DFT results

## magnesium metastannate(010) in Pnma
r²SCAN results
surface energy: 1.4 J/m2

## rock-salt ScS in Fm-3m
linear response in r2SCAN results
electron-phonon coupling λ in r2SCAN: 0.89
experimental value: electron–phonon coupling constant = 0.61 (rocksalt, ceramic, by McMillan's formula, specific heat with McMillan formula)

## SrV2O6 in Pnma, (001) surface
r²SCAN results
surface energy: 0.5 J/m2

## Bi$_{4}$Pt$_{4}$Ba$_{3}$ in Imm2
r2SCAN+rVV10 results
bulk modulus: 68 GPa

## gamma-CuTi in P4/nmm
anisotropic Eliashberg theory in r2SCAN results
superconducting temperature by anisotropic Eliashberg theory in r2SCAN: 0.0 K

## Ta6RhAu in Pm-3
the Boltzmann equation for a metal (r2SCAN, scaled by Ziman's formula, with PBEsol's spin-orbit correction) results
phonon-limited resistivity at 77 K by Ziman's formula in r2SCAN, with any correction for spin-orbit coupling: 20.46 μΩ cm

## MgFeBr4 in P-1
r2SCAN+U results
shear modulus: 8 GPa
Young's modulus: 20 GPa

## chromium uranate in Pbcn
HSE results
computed least direct gap: 3.28 eV
computed band gap with spin-orbit coupling: 3.01 eV

## SrPtIn4 in Cmcm
Eliashberg theory (on r2SCAN's linear response, with PBEsol's spin-orbit correction) results
Sommerfeld coefficient γ in r2SCAN, with any correction for spin-orbit coupling: 6.84 mJ/(mol K²)
superconducting temperature by anisotropic Eliashberg theory in r2SCAN, with any correction for spin-orbit coupling: 0.2 K
electron-phonon coupling λ in r2SCAN, with any correction for spin-orbit coupling: 0.41
superconducting temperature by isotropic Eliashberg theory in r2SCAN, with any correction for spin-orbit coupling: 0.2 K
London penetration depth without defects in r2SCAN, with any correction for spin-orbit coupling: 52 nm
coherence length without defects in r2SCAN, with any correction for spin-orbit coupling: 3473 nm

## Tb5SnTe5 in Cm
r2SCAN+rVV10 results
formation energy: -1.5 eV/atom

## MoHf$_{3}$N$_{6}$(110) in Cmc2$_{1}$
r²SCAN results
surface energy: 1.0 J/m2

## AgCuCdSiTe4 in I-4
strained cells' stresses (r2SCAN+rVV10) results
longitudinal modulus, as AMSET was given it: 77 GPa

## Zr3CoSi3 in C2/m
r2SCAN, from the optical spectrum results
plasma energy of the free electrons: 1.66 eV

## RuBi$_{3}$O$_{7}$ in C222$_{1}$
r²SCAN results
formation energy: -1.2 eV/atom

## MoZrN in P4/nmm
r²SCAN results
net magnetic moment: 0.0 μB/atom

## Y$_{2}$Ba$_{2}$O$_{5}$ in Pbam
a fit to the RPA's screening (on r2SCAN's bands) results
inverse range of the screening: 1.35 Å⁻¹

## wurtzite indium phosphide
r2SCAN with independent particles and HSE06's gap, at long wavelengths results
long-wave birefringence by independent particles: 0.032
long-wave refractive index by independent particles: 2.94
experimental value: InP (F-43m): refractive index = 3.37

## praseodymium gallate in Pnma
HSE results
formation energy: -2.7 eV/atom

## RhMg$_{3}$La in P2$_{1}$/m
r²SCAN results
shear modulus: 20 GPa
Young's modulus: 52 GPa

## CrY$_{2}$O$_{6}$ in I$\bar{4}$2m
HSE results
computed least direct gap: 3.96 eV
computed band gap with spin-orbit coupling: 3.69 eV

## ZnIn2SnP4 in I-42m, (211) surface
r2SCAN+rVV10 results
surface energy: 1.0 J/m2

## Cu$_{2}$GeTe$_{2}$S in Cmc2$_{1}$
r²SCAN results
net magnetic moment: 0.0 μB/atom

## ZrY$_{3}$N$_{4}$ in R$\bar{3}$m
r²SCAN results
spin polarisation of the current, negative for the minority spin: 0.00 %
lowest plasma frequency of any direction: 2.74 eV
highest plasma frequency of any direction: 4.50 eV
resistivity times mean free path: 22.9 10⁻¹⁶ Ω m²
resistivity times mean free path, along the best axis: 18.2 10⁻¹⁶ Ω m²
resistivity times mean free path, along the worst axis: 46.8 10⁻¹⁶ Ω m²

## CuSc$_{3}$O in Cmcm
r²SCAN results
spread of the superconducting gap over the Fermi surface in r2SCAN, with any correction for spin-orbit coupling: 40 %
London penetration depth without defects: 103 nm
coherence length without defects in r2SCAN, with any correction for spin-orbit coupling: 106 nm
product of λ and the phonons' mean square energy in r2SCAN, with any correction for spin-orbit coupling: 304 meV²
logarithmic mean energy of the phonons that couple in r2SCAN, with any correction for spin-orbit coupling: 20.1 meV